Calculated properties

Within PET-OMAD-S (machine-learned potential), tetragonal MoZr5Si4 (P4/m) (remark: without LO-TO splitting) is found to have a top optical phonon of 410 cm⁻¹.
tetragonal carbon dioxide (CO2) (P42/mnm) was studied in CHGNet 0.3.0+D3(BJ) (machine-learned potential) (remark: without LO-TO splitting), where its top optical phonon equals 2272 cm⁻¹. When CO2 (alpha-CO2 (cubic), Pa-3) is measured, the highest zone-centre phonon is 2344 cm⁻¹ (film, 65 K, infrared transmission spectroscopy).